DFT results

* GeSi4Sn3 (No. 3), neutral Ge vacancy defect (Vac_Ge), 32-atom cell, from the pure elements: AM05 (remark: doubtful: it includes the strain energy of another functional's geometry) defect formation enthalpy ΔHf 1.6 eV
* zirconium carbide ZrC (No. 194): GGA-PBEsol V/N 13 Å³/atom; vs measured: ZrC (Fm-3m): volume 12.98 Å³/atom (298 K, diffraction)
* KIn3 intermetallic (No. 225), (110) slab, 10.7 Å film: GGA-PBEsol work function φ 2.7 eV
* In2Ga3As5 (R3m), Bi substituting for As (site 3 of 5), 6.67% Bi: GGA-PBE calculated gap between the highest occupied and lowest unoccupied levels 0.000 eV
* cotunnite (Cl2Pb), (100) slab, 7.5 Å film: WC CBM depth below vacuum 2.7 eV
* calcium molybdenum oxide CaMoO4 (No. 88): GGA-PBE calculated E_gap 3.4 eV; vs measured: band gap 3.87 eV (powder, optical band gap)
* AlTaO4 (C2/m), (001) surface, 12.4 Å film: PBE0@PBE calculated E_gap 6.5 eV
* CdGeBr6 (R3), sheet, 1 layer: HSE06@PBE IP 7.7 eV
* CO3Rb2(10-11) surface (No. 193), 6.1 Å film: MS2 calculated E_gap 2.6 eV
* BaCd2Sb2 (P-3m1), (10-11) surface, 11.0 Å film: LDA CBM depth below vacuum 3.3 eV
* InGa3Sb4 (P-43m): PET-OMAD-S (machine-learned potential) bulk modulus B0 48 GPa
* InGaN2 (Cm), (010) surface, 6.7 Å film: GGA-PBEsol IP 5.6 eV
* BiSbTe3 (No. 160), 2D form, 2 layers: PBE+D3(BJ) (remark: doubtful) CBM depth below vacuum 4.3 eV
* niobium nitride NbN (No. 164), O on the N site (O_N), 1 in 18: GGA-PBEsol ΔE_sub -1.4 eV
* Al2N4NbO2Ta (No. 1), Si on the N site (Si_N) (site 3 of 4), 1 in 12: SCAN (remark: doubtful: it includes the strain energy of another functional's geometry) ΔE_sub 5.5 eV
* AsIn2N (No. 160), O on the N site (O_N), under -2% of biaxial strain in the (0001) plane (on the ordered crystal's own axes), 1 in 7: GGA-PBEsol DOS near EF (about ±0.4 eV) 0.252 states/eV per atom